Calculated properties

Compound	Space group	System	Functional	Remark	Result	observed
MoMnGaC	P-3m1	-	PBEsol	-	lowest optical phonon at the zone centre (negative if imaginary) 83.24 cm⁻¹	-
ZrGeO4	I41/a	-1.5% biaxial strain in the (001) plane	GLLB-SC	-	calculated smallest direct gap 7.211 eV	-
LaGa2	P6/mmm	+1% uniaxial strain along [1-100]	PET-OMat-S (machine-learned potential)	without LO-TO splitting	top optical phonon 231 cm⁻¹	-
KTlIn2Cl4	P2/m	-	PET-OMat-S (machine-learned potential)	-	volume 33.8 Å³ per atom	-
LiLa2AuO2Se2	P-4m2	-	TM	-	hole mass (harmonic mean over directions) 0.513 m_e	-
ordered Sr0.75Ca0.25HgO2	Pm	-	SevenNet-l3i5 (machine-learned potential)	-	volume 16.2 Å³ per atom	-
HfFe2B2	I4/mmm	-	PBEsol+DMFT	-	largest lasting moment of a d shell in the paramagnet 0.777 μB; largest instantaneous moment of a d shell 1.881 μB; mass enhancement of the quasiparticles 1.940	-
In4NAs2Sb	R3m	-3% uniaxial strain along [0001]	r2SCAN	-	lattice constant a 4.232 Å; lattice constant c 40.66 Å; density 5.886 g/cm³; mean distance to the nearest neighbour 2.477 Å; shortest distance from Sb to its first shell of neighbours 2.727 Å; longest distance from Sb to its first shell of neighbours 2.788 Å	-
HgSbAs	P3m1	-	LDA	-	lowest optical phonon at the zone centre (negative if imaginary) 93.47 cm⁻¹	-
ordered ZnSe0.25Te0.5S0.25	Cm	-	GLLB-SC	-	hole mass (harmonic mean over directions) 0.316 m_e	-
trigonal selenium	-	+3% uniaxial strain along [11-20]	rev-vdW-DF2	without LO-TO splitting	top optical phonon 200 cm⁻¹	unstrained Se (trigonal, P3121): highest zone-centre phonon = 233 cm⁻¹ (vibrational spectroscopy)
ZrCoPtAl	F-43m	on the lattice of TiCoPtAl	BLYP	-	density of states within about 0.2 eV of the Fermi level 0.846 states/eV per atom; mean Fermi velocity 2.888 10⁵ m/s; spin polarisation near the Fermi level -21.65 %; largest spin moment on one atom 0.956 μB	-
LaScO2Se	Cmcm	+3.6% uniaxial strain along [100]	PBEsol	-	energy relative to the unstrained cell 9.590 meV/atom; uniaxial stress, positive in tension 4.987 GPa	-
hexaiodobenzene (C6I6)	-	-	HSE06+D3	-	volume 27.0 Å³ per atom	volume = 25.07 Å³/atom (100 K, diffraction)
Sc4HfCd5	P4/mmm	-	TM	-	density of states within about 0.2 eV of the Fermi level 0.969 states/eV per atom	-
HfNb2MoC4	C2/m	-	HSE06	-	calculated band gap 0.00 eV	-
Re3PtS4Te4	R3m	-	LDA	doubtful: it includes the strain energy of another functional's geometry	energy of formation -0.37 eV per atom	-
KTaO2	P63/mmc	-	r2SCAN0	-	volume 12.4 Å³ per atom	-
PuCo2	Fd-3m	-	PBEsol	doubtful	bulk modulus 131 GPa	-
Ni4InSn2Sb	I4/mmm	-	HISS	-	calculated band gap 0.00 eV	-
NbO	Pm-3m	+4.5% shear strain between [001] and [110]	PBEsol	-	calculated band gap 0.00 eV	unstrained NbO (Pm-3m): band gap = 0 eV (a metal, no gap)
Ba3InO	Pm-3m	-	HSE06	-	density of states within about 0.2 eV of the Fermi level 0.809 states/eV per atom	-
BaCrS2O8	R-3	-	PBEsol	-	density of states within about 0.4 eV of the Fermi level 0.232 states/eV per atom; spin polarisation near the Fermi level 100 %; largest spin moment on one atom 3.631 μB	-
LaAgZn2Si	Imm2	-	PET-OMAD-S (machine-learned potential)	without LO-TO splitting	top optical phonon 311 cm⁻¹	-